Simulation summary

## amorphous In-Ga oxide (In:Ga = 1:2), Ga atom (with a share of the trapped electrons; neighbours O at 1.88, 1.88 and 1.92 Å; nearest metal In at 2.68 Å; 1.49 Å from the defect) at an O vacancy (charge 0; the missing O was bonded to 2 In and 2 Ga; nearest metals Ga at 1.5 Å, In at 1.9 Å, In at 2.3 Å, Ga at 2.5 Å and Ga at 3.4 Å)
HSE06 ΔSCF on r2SCAN geometries results
remark: not checked against measurements; a learned potential made the glass
core-electron binding energy shift ΔCEBE of Ga 2p from the Ga mean in the defect-free film: -0.79 eV

## TaC (space group Fm-3m), Zn migration by the vacancy mechanism, on C's site, paired with a vacancy of C
RPBE on r2SCAN geometries results
remark: the same calculation in r2SCAN missed its lab check
activation energy of diffusion at a fixed vacancy concentration: 2.86 eV

## gaseous SnF4(NMe3)⁺, doublet, in loosely held pieces, cation of: tetrafluoro(trimethylamine)tin
ωB97X-D3(BJ) results
Hirshfeld charge of the tin atom: 1.00 e
least positive fluorine partial atomic charge (Hirshfeld): -0.25 e
highest Hirshfeld charge on any F atom: -0.22 e
Hirshfeld spin population on the Sn atom: 0.00
Hirshfeld spin population per F atom: 0.00

## gas-phase dissociative ionization e⁻ + BF3(NCMe) → BF2(NCMe) + F⁺ + 2 e⁻, NCMe: acetonitrile
CCSD(T)//ωB97X-D3(BJ) results
remark: not checked against measurements
0 K thermochemical threshold energy: 23.34 eV

## wurtzite AlN with Zn on 16.7% of the cation sites and Ti on 16.7% of the cation sites, (0001) film at 0% biaxial strain, one quasi-random Al32Zn8Ti8N48 cell
HSE06 on r2SCAN+rVV10 geometries results
remark: this method missed its lab check
computed electronic band gap (counting any defect levels): 2.5 eV

## lone antimony atom on a free-standing one-layer 1H-WSe₂ membrane with one missing Se atom in the top face, where it lands from above, in a periodic sheet of 80 atoms
HSE06+rVV10 on r2SCAN+rVV10 geometries results
highest occupied molecular orbital (HOMO) energy with respect to the vacuum on the atom's side of the sheet: -5.52 eV
ε_LUMO relative to E_vac on the atom's side: -5.07 eV

## isolated neutral Ar–Fe atom pair, lowest electronic state found, relative to the separate atoms
scalar-relativistic MP2 results
remark: not checked against measurements; less sure, as one determinant describes the pair poorly
V(r = 1.5 Å): 8.806 eV
V(r = 2.2 Å): 1.144 eV

## HfF₄(100), reaction HfI3* + F* + HI(g) → HfI4* + HF(g) at a top Hf atom (originally bonded to 6 F), 1.52 nm² cell
HSE06-D3(BJ)//r2SCAN+rVV10 results
remark: not checked against measurements
ΔE_uptake of the ligand: 0.89 eV

## thermal ALD of Al3Sc on Al/Sc-terminated Al3Sc(111) from ScI3, then AlH(CH3)2, doses: 10 Pa for 2 s then 100 Pa for 10 s, with 5 s purges
a mean-field microkinetic model on rev-vdW-DF2 (worse than guessing on published processes) results
remark: this model missed its lab check; saturation is unsure, as dense layers rebuild the surface; by-products leave only because the model's crowding weakens their binding; the cycles deposit an excess of the co-reactant's metal, with solid C favoured; the co-reactant alone keeps depositing its own metal
net growth per cycle (GPC) of Al at 400 °C: 290 atoms/nm²
net growth per cycle (GPC) of Sc at 400 °C: 0.00 atoms/nm²

## silver (space group Fm-3m), A step (close-packed, with a square microfacet) on the (111) surface, unreconstructed, one layer high, from the vicinal (557) surface with terraces 14.1 Å wide
PBEsol results
E_step(unrelaxed) − E_step(relaxed) per step period: 38 meV
broken-bond count per step-edge repeat length (terrace contribution subtracted, neighbour cut-off 3.44 Å): 2
period along the step edge: 2.87 Å
step height h: 2.34 Å

## amorphous In-Ga-Zn oxide (In:Ga:Zn = 1:3:2), Ga atom (bonded to 5 O; 3.63 Å from the defect) at an O vacancy holding one H (charge -1; as H on metal; the missing O was bonded to 1 In, 1 Ga and 1 Zn; nearest metals Zn at 1.5 Å, Ga at 1.6 Å, In at 2.4 Å, Ga at 3.1 Å and Zn at 3.3 Å)
r²SCAN results
remark: such values missed their lab check; a learned potential made the glass; the structure isn't a minimum in HSE06; metals trap two of the electrons, and in HSE06 such forms are almost never as stable as charge +1
⁷¹Ga C_Q: -23.3 MHz
electric field gradient asymmetry parameter: 0.60

## decomposition of adsorbed Ti(NH₂)(HI)I₂ to adsorbed Ti(NH₂)I₂ and adsorbed HI on N/Ti-terminated TiN(100)
harmonic transition-state theory on r2SCAN+rVV10//rev-vdW-DF2 results
remark: the same calculation in rev-vdW-DF2 missed its lab check on barriers; the path may not begin at the reactant's pose
log10 of the reverse rate constant in s⁻¹ at 300 °C, per site at unit coverages: 12.0

## second transition state in the aqueous cleavage of the B-O bond of B(OH)2-OSi(OH)3 (a cluster model of borosilicate glass) by HCl, 3 further explicit waters, etchant at 1 mol/L, its parts already together, associative path; at this point: H transfer
B3LYP-D4/C-PCM results
boron–oxygen separation along the bond to the leaving group: 1.519 Å
modulus of the imaginary frequency ωi: 438 cm⁻¹

## α-cristobalite SiO₂ cut along the (101) plane and hydroxylated to 4.9 Q³ Si–OH groups per nm², etch step (*CH2)(*O)2SiF + HF(g) → (*CH2)(*O)SiF2 + *OH (HF breaking the Si-O back bond; CH2 in place of one of the site's O neighbours), 1.63 nm² cell
r2SCAN+rVV10 results
μ⊥(products adsorbed) − μ⊥(initial surface) per cell, positive toward the vacuum: -0.02 e Å

## nickel monosilicide (space group Pnma)
r²SCAN results
enthalpy of formation: -0.5 eV per atom
experiment: formation enthalpy = -86.3 kJ/mol

## ZB gallium arsenide, Be on the Ga site neighboring an As-on-Ga antisite (Be_Ga–As_Ga), charge -1, Cs symmetry
r²SCAN results
average Be–As bond length (4 bonds of the defect Be, 64-site supercell, single k-point): 2.299 Å
net integrated spin magnetization: 0 μ_B

## the reaction C2H5* → CH3CH* + H* on Ru(0001)
r2SCAN+rVV10//rev-vdW-DF2 results
remark: not checked against measurements
ΔE_rxn (species adsorbed separately): -0.49 eV

## hexagonal tantalum diboride
r2SCAN+rVV10//rev-vdW-DF2 results
remark: not checked against measurements
enthalpy of formation: -0.7 eV per atom
experiment: formation enthalpy = -188.7 kJ/mol (298 K, fluorine bomb calorimetry)

## decomposition of surface-bound W(C₂H₅)F₄ to surface-bound W(C₂H₅)F₃ and fluorine adatom on W(110)
harmonic transition-state theory on optB88-vdW//rev-vdW-DF2 results
remark: the same calculation in rev-vdW-DF2 missed its lab check on barriers; no saddle, as the path falls straight to the products
log10 k_fwd (s⁻¹) at 200 °C: 12.6
log10 k_fwd (s⁻¹) at 300 °C: 12.6
log10 k_fwd (s⁻¹) at 400 °C: 12.7
log10 of the reverse rate constant in s⁻¹ at 300 °C, per site at unit coverages: 7.8

## Rh(CH₂CHCH₂)* → Rh* + CH₂CHCH₂* on Rh(111) with 11.9 preadsorbed O atoms per nm², 1.01 nm² cell
optB88-vdW//rev-vdW-DF2 results
remark: this method puts whole depositions too far uphill; the layer rearranges into a higher form than its reference, and a lower one may exist
ΔE_rxn (species adsorbed separately): 0.75 eV

## gas-phase ligand-exchange reaction Ta(CH₃)₃Cl₂ + AlH₃ → TaH(CH₃)₃Cl + AlH₂Cl
ωB97M-V//ωB97X-D3(BJ) results
remark: not checked against measurements
ΔHr(T = 298 K): 15.9 kJ/mol
ΔG_rxn (100 °C, 1 bar): 7.3 kJ/mol
ΔG_rxn (200 °C, 1 bar): 3.9 kJ/mol
ΔG_rxn (300 °C, 1 bar): 0.4 kJ/mol
ΔG_rxn (400 °C, 1 bar): -3.3 kJ/mol

## gaseous Rh(CO)(N2), name: carbonyl(dinitrogen)rhodium
binary-encounter-Bethe (BEB) theory on Hartree-Fock orbitals with an ωB97M-V threshold results
remark: not checked against measurements; Hartree-Fock's electronic state may differ from DFT's
peak value of the total electron ionisation cross-section Q_ion: 10.9 Å²
incident electron energy at maximum ionization cross section: 88 eV

## P42/nmc tetragonal HfO₂, Ca on 6.25% of cation sites, compensating O vacancies on 3.12% of O sites, clamped to the polar phase's (001) plane at -2% biaxial strain, in its own lowest orientation, one quasi-random Hf30Ca2O62 cell
PBEsol results
remark: the same calculation in r2SCAN+rVV10 missed its lab check; the tetragonal cell is distorted, and is tetragonal only on average
direction-averaged clamped-strain static permittivity: 25.9
zero-frequency out-of-plane permittivity, strain-clamped, with in-plane fourfold axis: 27.9
ε_min^S (static, smallest principal value): 24.0
median principal value of the static relative permittivity tensor, constant strain: 24.5
largest principal static dielectric constant at fixed strain: 29.0

## an isolated pair of neutral Ti and Co atoms, lowest electronic state found, head-on collision, by centre-of-mass energy
scalar-relativistic LDA results
remark: not checked against measurements
classical turning point at 1 eV: 1.324 Å
classical turning point at 3 eV: 1.290 Å
classical turning point at 10 eV: 1.205 Å
classical turning point at 30 eV: 1.073 Å
classical turning point at 100 eV: 0.876 Å
classical turning point at 300 eV: 0.688 Å

## AbA CaC configuration of single-layer WSSe atop single-layer WSe₂ with the Se face of the Se-W-S sandwich in contact, sites lettered from the bottom, anions in capitals, strained to a common lattice
optB86b-vdW results
remark: not checked against measurements; sensitive to the choice of valence shells
relative energy with respect to AbA BcB stacking: -0.25 meV per unit cell
van der Waals gap (distance between facing atomic planes): 3.228 Å

## ruthenium aluminide (space group Pm-3m), in biaxial tension in (100), equal strains in the plane, free along its normal
PBEsol results
remark: not checked against measurements; in r2SCAN an instability sets in before the peak
ideal biaxial tensile strength σid (first peak in true stress): 31.9 GPa
biaxial engineering strain at peak stress: 16 %

## Rh₂Si (space group Pnma), Si self-interstitial (Siᵢ), Si-Rh dumbbell on Rh's site, lowest such form found
r2SCAN + dilute-defect thermodynamics with r2SCAN vibrations results
remark: not checked against measurements
log₁₀ of the thermal-equilibrium defect concentration per lattice site at 400 °C at exact stoichiometry: -26.5
log10 of the equilibrium defect concentration per lattice site at 400 °C with 0.2 at.% excess Rh: -31.9
log10 of the equilibrium defect concentration per lattice site at 400 °C with 0.2 at.% excess Si: -16.2

## w-AlN:Y with Y at 33.3% of cation sites, stress-free, one quasi-random Al32Y16N48 cell, lowest unconstrained path found for polarization reversal in 48 formula units
PBEsol results
remark: not checked against measurements
polarization switching barrier: 29.4 meV per formula unit

## gas-phase ion-pair formation e⁻ + SiMe2(nPr) → SiMe(nPr)⁺ + CH3⁻ + e⁻
B2GP-PLYP-D3(BJ)//ωB97X-D3(BJ) results
remark: not checked against measurements
0 K thermochemical threshold energy: 10.11 eV

## isolated neutral O–Ru atom pair, lowest electronic state found, relative to the separate atoms
scalar-relativistic ωB97M-V results
remark: not checked against measurements
V(r = 0.45 Å): 956.7 eV
V(r = 0.5 Å): 709.0 eV
V(r = 0.6 Å): 386.5 eV
V(r = 0.7 Å): 207.4 eV
V(r = 0.8 Å): 112.1 eV
V(r = 0.9 Å): 60.89 eV

## InGaZnO₄ in the amorphous state, O atom (bonded to 2 In and 1 Zn; 3.80 Å from the defect) at interstitial H (charge +1; as a hydroxyl; nearest metals Ga at 2.3 Å, Ga at 2.4 Å, Zn at 2.6 Å, Zn at 2.6 Å and Ga at 2.9 Å)
r²SCAN results
remark: such values missed their lab check; a learned potential made the glass
¹⁷O quadrupole coupling constant (C_Q): 3.53 MHz
electric field gradient asymmetry parameter: 0.39

## amorphous gallium-zinc oxide (5:1 Ga:Zn), O atom (bonded to 1 Ga and 2 Zn; to 2 Ga and 2 Zn without the defect; 2.59 Å from the defect) at an O vacancy holding one H (charge -1; as H on metal; the missing O was bonded to 2 Ga and 2 Zn; nearest metals Ga at 1.4 Å, Ga at 1.7 Å, Ga at 2.1 Å, Ga at 3.0 Å and Ga at 3.6 Å)
LAK on r2SCAN geometries results
remark: such values missed their lab check; a learned potential made the glass; metals trap two of the electrons, and in HSE06 such forms are almost never as stable as charge +1
¹⁷O quadrupole coupling constant (C_Q): 4.77 MHz